{"compound": "Co2NiZnGa2", "space_group": "P-3m1", "method": "r2SCAN", "bulk modulus B_0 [GPa]": 167}
{"compound": "VNiB", "space_group": "F-43m", "method": "r2SCAN", "bulk modulus B_0 [GPa]": 228}
{"compound": "SrRu2O6", "space_group": "P-31m", "method": "r2SCAN", "bulk modulus B_0 [GPa]": 104}
{"compound": "TiO2-II", "space_group": "Pbcn", "method": "r2SCAN", "bulk modulus B_0 [GPa]": 229, "observed": "bulk modulus 206 GPa (quasi-hydrostatic compression in a laser-heated diamond anvil cell)"}
{"compound": "Rb4K2Zr2Se2BrClF8", "space_group": "P4mm", "method": "r2SCAN", "bulk modulus B_0 [GPa]": 23}
{"compound": "Sc2WNiOs4B2", "space_group": "P4/mbm", "method": "r2SCAN", "bulk modulus B_0 [GPa]": 275}
{"compound": "BiB3O6", "space_group": "C2", "method": "r²SCAN+rVV10", "bulk modulus B_0 [GPa]": 55, "observed": "bulk modulus 38 GPa (high-pressure powder XRD)"}
{"compound": "ErRuO4", "space_group": "P-1", "method": "r2SCAN", "bulk modulus B_0 [GPa]": 177}
{"compound": "YFe2IrB2", "space_group": "R-3m", "method": "r2SCAN", "bulk modulus B_0 [GPa]": 157}
{"compound": "SrCoO2", "space_group": "Pca2_1", "method": "r2SCAN", "bulk modulus B_0 [GPa]": 89}
{"compound": "MgFe2Ni3Sb3", "space_group": "P3m1", "method": "r2SCAN", "bulk modulus B_0 [GPa]": 112}
{"compound": "Sr7Nb5O18", "space_group": "P21/c", "method": "PBEsol", "bulk modulus B_0 [GPa]": 150}
{"compound": "HfAsTe", "space_group": "Immm", "method": "r²SCAN+rVV10", "bulk modulus B_0 [GPa]": 93}
{"compound": "Zr2MoN3", "space_group": "Cmcm", "method": "r2SCAN", "bulk modulus B_0 [GPa]": 289}
{"compound": "TiNiSi-type MnNiGe", "method": "r2SCAN", "bulk modulus B_0 [GPa]": 119}
{"compound": "Tb3Cr3Te4", "space_group": "Pm", "method": "r2SCAN", "bulk modulus B_0 [GPa]": 50}
{"compound": "Li2Bi4Se7", "space_group": "P-3m1", "method": "r²SCAN+rVV10", "bulk modulus B_0 [GPa]": 36}
{"compound": "Mn3Fe9O16", "space_group": "P-4m2", "method": "r²SCAN+U", "bulk modulus B_0 [GPa]": 173}
{"compound": "W26S53", "space_group": "Cm", "method": "r²SCAN+D4", "bulk modulus B_0 [GPa]": 48}
{"compound": "Be2B6O11", "space_group": "P-1", "method": "PBEsol", "bulk modulus B_0 [GPa]": 250}
{"compound": "SnBi2", "space_group": "R-3m", "method": "r²SCAN+rVV10", "bulk modulus B_0 [GPa]": 35}
{"compound": "Cs4SnTe4", "space_group": "I-42m", "method": "r²SCAN+rVV10", "bulk modulus B_0 [GPa]": 14}
{"compound": "Cs8Pb7ZnO12", "space_group": "R3", "method": "r²SCAN+rVV10", "bulk modulus B_0 [GPa]": 25}
{"compound": "Li2Ni2Mo3O12", "space_group": "C2/c", "method": "r²SCAN+U", "bulk modulus B_0 [GPa]": 66}
{"compound": "inverse Heusler Fe2CoGe", "method": "r2SCAN", "bulk modulus B_0 [GPa]": 179}
{"compound": "Ca5NiPd2N2", "space_group": "P4/mmm", "method": "r2SCAN", "bulk modulus B_0 [GPa]": 67}
{"compound": "FeIr3", "space_group": "I-43m", "method": "r2SCAN", "bulk modulus B_0 [GPa]": 300}
{"compound": "TaNbOs6C2", "space_group": "P4/mmm", "method": "r2SCAN", "bulk modulus B_0 [GPa]": 352}
{"compound": "semi-Heusler MnCuSb", "method": "r2SCAN", "bulk modulus B_0 [GPa]": 84, "observed": "bulk modulus 58.2 GPa (powder, synchrotron XRD in a diamond anvil cell)"}
{"compound": "Cu8Cr4Ge3O16", "space_group": "P2/m", "method": "r²SCAN+U", "bulk modulus B_0 [GPa]": 153}
{"compound": "CsFeMoO5", "space_group": "Pnma", "method": "r²SCAN+U", "bulk modulus B_0 [GPa]": 22}
{"compound": "Co6Pd2B", "space_group": "P4/mmm", "method": "r2SCAN", "bulk modulus B_0 [GPa]": 187}